Calculated properties

Within BEEF-vdW, a Ge-for-In substitution (GeIn) (14-fold site) in In3Y2La [P4/mmm, no. 123] (1 out of 12) (remark: doubtful: it includes the strain energy of another functional's geometry) is found to have a substitution energy of -0.03 eV.
Within DFT (PBEsol), Pd8Nb(100) surface [I4/mmm, no. 139] (4.1 Å thin film) is found to have a surface energy σ of 2.14 J/m2.
The (10-10) surface of IrPt2 [P-3m1] (7.2 Å film) was studied in DFT (PBEsol), where its vacuum work function equals 5.63 eV.
AuIr2LuY2Mg3 [Amm2, no. 38] was studied in r2SCAN meta-GGA, where its N(E) within ~0.4 eV of EF equals 0.564 states/eV per atom and its formation energy referenced to the P-62m phases of Mg3Y3Ir2Au and Mg3Lu3Ir2Au equals 0.468 meV per atom.
The (10-10) surface of Cs2ThI6 [P-3m1] (14.5 Å film) was studied in HSE06 hybrid DFT, where its ionization potential (IP) equals 6.29 eV.
In substituting for Ga (next to 2 As and 2 P) in Ga5P2As2Sb [C2] (1 in 15) was studied in HSE06 hybrid DFT, where its calculated widest DOS gap near the Fermi level EF equals 1.579 eV and its calculated ε(lowest unoccupied) − ε(highest occupied) equals 1.579 eV.
Experiment gives CaSi2 (P-3m1) a volume of 22.25 Å³/atom (diffraction). 6R-calcium disilicide [R-3m, no. 166] was studied in DFT (PBEsol), where its volume equals 21.3 Å³ per atom.
Within r2SCAN meta-GGA, Al3Ga3P5Sb [Cm, no. 8] is found to have a length of lattice vector a of 17.19 Å, a unit-cell edge length b of 3.943 Å and a cell parameter along the c axis of 7.891 Å.
An I-for-Te substitution (ITe) in ordered YTe0.5S0.5 [R3m, no. 160] (1 out of 13) was studied in HSE06 hybrid DFT (remark: doubtful: it includes the strain energy of another functional's geometry), where its substitution energy equals 1.47 eV.
AgYS2(100) surface [P2/m, no. 10] (19.4 Å thin film) was studied in r2SCAN+SOC (remark: doubtful: it includes the strain energy of another functional's geometry), where its surface energy σ equals 0.40 J/m2.
Within DFT (PBEsol), CuAgF6(11-20) surface [R-3, no. 148] (5.2 Å thin film) is found to have a CBM depth below vacuum of 8.82 eV.
Ga10InAlP8As4 [Cm, no. 8] was studied in DFT (PBEsol), where its calculated density equals 4.487 g/cm3, its mean distance to the closest neighbouring atom equals 2.377 Å, its length of lattice vector a equals 39.04 Å, its unit-cell edge length b equals 3.932 Å, its cell parameter along the c axis equals 6.786 Å and its interaxial angle β in the conventional cell equals 99.90 °.
CuNiMg2(110) surface [Fm-3m, no. 225] (6.5 Å thin film) was studied in optPBE-vdW, where its vacuum work function equals 4.13 eV.
A Hf-for-Ca substitution (HfCa) (14-fold site) in Mg4Ca8Sr [C2/m, no. 12] (1 out of 16) was studied in r2SCAN+SOC (remark: doubtful: it includes the strain energy of another functional's geometry), where its substitution energy equals 2.16 eV.
A neutral Fe-on-Al antisite (FeAl) in Al2CuIr2FeTi2 [P-4m2, no. 115] (32-atom supercell, referenced to the pure elements) was studied in r2SCAN meta-GGA, where its ΔEf equals 1.73 eV.
Within DFT (PBEsol), In substituting for Zn in NaLiZnO2 [P3m1] (1 in 9) is found to have a calculated widest DOS gap near the Fermi level EF of 1.304 eV and a calculated ε(lowest unoccupied) − ε(highest occupied) of 0.000 eV.